First-principles data

According to hybrid DFT (HSE06), diamond-cubic Ge has a computed smallest direct gap of 0.305 eV.

According to PBE0@PBE, Ge$_2$Bi$_2$Te$_5$ [Cm, #8] ((100) plane strained biaxially by +2%) (remark: doubtful: the step to a band edge, which was taken from another method's bands, may not hold here) has a computed smallest direct gap of 1.276 eV.

At the GW (G0W0@PBE) level, ZnSiN$_2$ [R3m, #160] (at 9 GPa) shows a computed smallest direct gap of 2.242 eV.

At the PW91 level, 2H delafossite GaCuO$_2$ shows a computed smallest direct gap of 1.414 eV. In the lab, GaCuO2 (Pna21) shows a band gap of 1.47 eV (powder, diffuse reflectance absorption edge).

According to hybrid DFT (HSE06), SnZnSe2 [P-6m2] has a computed smallest direct gap of 1.060 eV.

At the HSE06@PBE level, CaMgF4 [Cmc21] (at 16 GPa) shows a computed smallest direct gap of 9.653 eV.

At the HSE06@PBE level, YLaO$_3$ [P3m1, #156] ((10$\bar{1}$0) plane strained biaxially by +2.25%) shows a computed smallest direct gap of 6.182 eV.

According to DFT (LDA), TiSn2GeO8 [Cmm2] (on the lattice of HfSn2GeO8) has a computed smallest direct gap of 1.938 eV.